| crystal | symmetry | system | functional | remark | result | measured |
|---|---|---|---|---|---|---|
| AsSbSTe2 | - | point defect S_As× in a sheet, supercell of 35 atoms at an in-plane biaxial strain of +1.5% | DFT (PBE) | doubtful | net spin moment of the cell 0.333 μB; largest spin moment on one atom 0.061 μB | - |
| ordered GaAs0.4Sb0.6(100) | Imm2, No. 44 | 6.3 Å thick | HSEsol | - | computed smallest direct gap 0.877 eV | - |
| ordered Ta0.5Nb0.5N | P-6m2, No. 187 | point defect Nb_Ta×, 36-atom supercell, referenced to the pure elements | MACE-MPA-0 (machine-learned potential) | - | formation energy 0.04 eV | - |
| BeZnO2 | P3m1, No. 156 | point defect Cd_Zn, 1 of 9 replaced | DFT (PBEsol) | doubtful: it includes the strain energy of another functional's geometry | substitution energy 1.76 eV | - |
| PtGa2 | I4/mmm, No. 139 | -0.8% biaxial strain in the (001) plane | LAK | - | density of states within about 0.4 eV of the Fermi level 0.361 states/eV per atom | - |
| ordered W0.5Mo0.5SSe | Cm, No. 8 | 2D sheet, 1L | r2SCAN+D3(BJ) | - | electron affinity 4.04 eV | - |
| Sb3Ga3Se6TeS2 | - | sheet | DFT (PBEsol) | - | mean distance to the nearest neighbour 2.635 Å; height between the outermost atoms 6.707 Å; lattice constant a 6.650 Å; mean distance from Te to its 3 nearest neighbours 2.946 Å; mean distance from S to its 3 nearest neighbours 2.624 Å | - |
| Al | - | thin (001)-oriented layer, thickness: approx. 10 Å | DFT (PBEsol) | - | density of states within about 0.2 eV of the Fermi level 0.477 states/eV per atom | - |
| HfZrTi2O8 | I-4 | - | GLLB-SC | - | mean electron effective mass 6.24 m_e | - |
| Ge3Sn3N8 | C2 | - | DFT (PBEsol) | - | density 6.304 g/cm³; mean distance to the nearest neighbour 1.890 Å; lattice constant a 9.978 Å; lattice constant b 7.179 Å; lattice constant c 6.975 Å; β of the conventional cell 133.7 ° | - |
| Cs2AgAuI3Cl3 | Fmm2, No. 42 | - | DFT (PBEsol) | - | mean electron effective mass 0.52 m_e | - |
| Ga2BP3 | Cc, No. 9 | point defect B_Ga× (site 1 of 2), 36-atom supercell, referenced to the pure elements | PBE+D3(BJ) | doubtful: it includes the strain energy of another functional's geometry | formation energy 0.50 eV | - |
| LaYAl2O6 | P4/mmm, No. 123 | - | DFT (PBE) | - | volume 10.7 Å³/atom | - |
| HfMoAs4 | Cm, No. 8 | - | PET-MAD-S 1.6 (machine-learned potential) | - | volume 18.6 Å³/atom | - |
| ordered InAs0.5Sb0.5 | Pmn2_1, No. 31 | - | DFT (PBE) | - | lattice constant a 4.536 Å; lattice constant b 9.096 Å; lattice constant c 6.388 Å; density 5.371 g/cm³; mean distance to the nearest neighbour 2.725 Å; shortest distance between two atoms 2.681 Å | - |
| CsCl-type TiRu(110) | - | 6.5 Å thick | DFT (PBEsol) | - | density of states within about 0.2 eV of the Fermi level 0.750 states/eV per atom | - |
| NiCuAl3 | P3m1, No. 156 | - | EAM (force field) | - | volume 15.9 Å³/atom | - |
| alpha-cristobalite SiO2 | P41212 | (001) surface, 15.8 Å film | PBE+D3(BJ) | doubtful: it includes the strain energy of another functional's geometry | surface energy 2.09 J/m2 | SiO2 (phase not stated): mean surface energy 0.307 J/m² (silica) |
| ordered InSe0.5S0.5 | R3m, No. 160 | 2D sheet, 2-layer-thick film | optB88-vdW | doubtful | electron affinity 4.78 eV | - |
| ordered Ba1.5Sr0.5Bi(100) | Immm, No. 71 | 8.0 Å thick | DFT (PBEsol) | - | surface energy 0.61 J/m2 | - |
| La2BiGaBr3 | P4/mmm, No. 123 | - | DFT (PBE) | - | formation energy -1.05 eV/atom | - |
| ordered Ga0.5Al0.5N | Pmc2_1, No. 26 | point defect Fe_Ga, 1 of 8 replaced | DFT (PBEsol) | doubtful: it includes the strain energy of another functional's geometry | substitution energy 2.17 eV | - |
| ordered Ga0.75Al0.25As(010) | Cm, No. 8 | 7.9 Å thick | DFT-LDA | - | electron affinity 4.10 eV | - |
| Bi2O3 | P-42_1c, No. 114 | - | DFT (PBEsol) | - | lattice constant a 7.770 Å; lattice constant c 5.550 Å; density 9.237 g/cm³; mean distance to the nearest neighbour 2.136 Å; shortest distance between two atoms 2.126 Å | a = 7.73, c = 5.659 Å (diffraction), density 9.14 g/cm³ (β, tetragonal) |
| ZnFe7 | Im-3m | far pair | DFT (r2SCAN) | - | density of states within about 0.4 eV of the Fermi level 0.604 states/eV per atom; spin polarisation near the Fermi level -48.71 %; net spin moment of the cell 36.06 μB; largest spin moment on one atom 2.679 μB; interaction energy of the pair (negative for attraction) -0.026 eV | - |
| GeSi5 | P3m1, No. 156 | point defect Si_i×, germanium-rich, 24 atoms/cell | PET-OMat-S (machine-learned potential) | - | formation energy 3.56 eV | - |
| Mg2CdO3(110) | I4/mmm, No. 139 | 4.4 Å thick | DFT (PBEsol) | - | electron affinity 3.24 eV | - |
| B2NP | R3m, No. 160 | - | DFT (r2SCAN) | doubtful: it includes the strain energy of another functional's geometry | formation energy -0.30 eV/atom | - |
| rock-salt YSb(001) | - | 9.2 Å thick | revPBE | - | density of states within about 0.2 eV of the Fermi level 0.136 states/eV per atom | - |
| MgAgN(010) | Pnma, No. 62 | 3.6 Å thick | RPBE | - | electron affinity 3.39 eV | - |
| CdZn2Se3(10-10) | P6_3mc, No. 186 | 10.6 Å thick | HSE06@PBE | - | ionization energy 6.14 eV | - |
| chalcopyrite CuTlSe2(110) | - | 4.1 Å thick | PBE+D3(BJ) | - | computed smallest direct gap 0.291 eV | - |